crystal & space group & case & method & remark & result & experiment \\
\hline
copper zirconium oxide (CuZr₇O₁₆) & P1 & - & r²SCAN & - & mean atomic volume 11.3 A^3/atom & - \\
Ag1 Cu1 Ge1 Te4 Zn1 & I-4 & neutral Zn vacancy, zinc chemical potential at its upper limit & r2SCAN+rVV10 & - & energy of formation 1.31 eV & - \\
Se1 Te2 Zn3 & Cc & - & r2SCAN+rVV10 & - & percentage of total facet area from the dominant form in the equilibrium morphology 33 %; equilibrium crystal shape (ECS) sphericity Ψ 0.90 & - \\
cerium gold germanide (CeAuGe) & P6₃mc & - & r²SCAN & - & theoretical density 9.77 g cm⁻³; energy above the lowest-energy combination of other phases -120 meV per atom; E_coh 4.67 eV per atom; DOS at E_F 0.08 per eV per atom & - \\
Ti3Te2 & I4/mmm & - & r2SCAN+D4 & - & largest local moment 0.95 μ_B; magnetization 0.00 T; magnitude of the spin polarisation P at the Fermi energy 0.00 %; ferromagnetic stabilization energy relative to the lowest competing magnetic order -48 meV per magnetic atom & - \\
hafnium molybdenum germanide (HfMoGe) & Pnma & (101) facet, slab: large & r²SCAN & - & E_ads(F) from r2SCAN -2.429 eV & - \\
cadmium zinc sulfide (CdZn₂S₃) & Cmc2₁ & - & r²SCAN & - & mean atomic volume 21.3 A^3/atom & - \\
InGa7Sb8 & F-43m & interstitial O & r2SCAN+rVV10 & - & volume change on inserting one O atom 13.3 Å^3; net spin moment change of the simulation cell after inserting one oxygen atom 0.00 μ_B & - \\
gadolinium tungsten oxide (Gd₂W₂O₉) & P2₁/c & - & r²SCAN & - & shear modulus 59 GPa; tensile modulus 153 GPa & - \\
copper magnesium oxide (Cu₂Mg₁₁O₁₃) & Immm & - & r²SCAN & - & formation energy per atom -2.62 eV per atom & - \\
Sc-In compound ScIn & P4/mmm & - & r²SCAN & - & incompressibility 72 GPa & - \\
Ba2FeUO6 & I4/mmm & - & r2SCAN+U & - & magnetic moment per atom 0.00 μ_B/atom & - \\
zirconium tin oxide (ZrSnO₃) & R-3 & - & HSE06+D3 & - & formation energy per atom -2.54 eV per atom & - \\
yttrium zirconium nitride (YZrN₂) & R-3m & - & PBEsol, for its lowest face & - & surface energy 1.37 J/m²; work function 2.03 eV & - \\
Ir-Zn compound IrZn₁₅ & P-6m2 & - & revTPSS & - & mean atomic volume 13.6 A^3/atom & - \\
bismuth iridium oxide (BiIr₂O₆) & P-31m & - & r²SCAN & - & weighted surface energy of the Wulff shape 0.895 J/m²; flatness of the Wulff construction 1.84; particle elongation (Gibbs–Wulff construction) 1; ΔE_f (5 nm particle) -0.846 eV per atom & - \\
tantalum vanadium germanide (Ta₄VGe₃) & I4/mcm & (411) facet & r²SCAN & - & γ_surf 2.22 J/m² & - \\
Fe1 Ni1 O4 Si1 & Pnma & ion: Cu, by: interstitial, directions: 1 & r2SCAN+U (on a learned potential's structures, which DFT didn't relax again where its forces were small, with any size correction from that potential's own relaxations) & - & migration energy E_m of Cu_i along the easiest route 1.069 eV & - \\
calcium platinum mercury phosphide (Ca₂Pt₇HgP₃) & I-4m2 & - & r²SCAN & - & incompressibility 161 GPa & - \\
ordered SrLa₄Sn₀.₅Si₂.₅O₁₃ & P1 & - & r²SCAN & - & shear modulus 47 GPa; tensile modulus 126 GPa & - \\
cesium silver vanadium sulfide (Cs₂AgVS₄) & Fddd & - & DD-RSH-CAM with spin-orbit coupling & - & theoretical bandgap 3.63 eV & - \\
iron arsenide (Fe₁₂As₅) & R32 & - & r²SCAN & - & mean atomic volume 13.0 A^3/atom & Fe12As5 (R3): volume = 12.74 Å³/atom (diffraction) \\
Co-Ni compound Co₃Ni₈ & C2/m & - & r²SCAN & - & mean atomic volume 10.6 A^3/atom & - \\
IrGe2 & Fm-3m & (111) surface & r²SCAN & on (111), O next to Ge, H to Ir & r2SCAN activation energy for dissociation of adsorbed H₂O 0.83 eV; r²SCAN barrier height E_b for dissociative chemisorption of gaseous H₂O 0.67 eV; r²SCAN co-adsorption energy of adjacent H₂O fragments -0.24 eV; E_TS for H₂O dissociation in r2SCAN 0.668 eV & - \\